Computed values

When La2InO2 (I4/mmm) is calculated with DFT-PBEsol, the average volume per atom is 22.9 Å³/atom. When Sc3RhSi3 (Pnma) is calculated with DFT-r2SCAN, the average volume per atom is 17.1 Å³/atom. We ran r2SCAN+U on Ba7CaLa16Cu4Pt4O40 (P1) and found that its average volume per atom is 15.5 Å³/atom. When Ag2MgSiSe4 (I-4) is calculated with r2SCAN+rVV10, the average volume per atom is 24.8 Å³/atom. We ran r2SCAN+rVV10 on Na6Ca3U2O12 (C2) and found that its average volume per atom is 14.0 Å³/atom. As measured, LaOCl (P4/nmm) has a volume of 19.46 Å³/atom (diffraction). When tetragonal LaOCl (P4/nmm) is calculated with DFT-HSE06, the average volume per atom is 19.6 Å³/atom. We ran DFT-r2SCAN on Ba6IrO2 (C2/m) and found that its average volume per atom is 37.1 Å³/atom. We ran DFT-r2SCAN on Mg2In2Te5 (P-3m1) and found that its average volume per atom is 33.2 Å³/atom.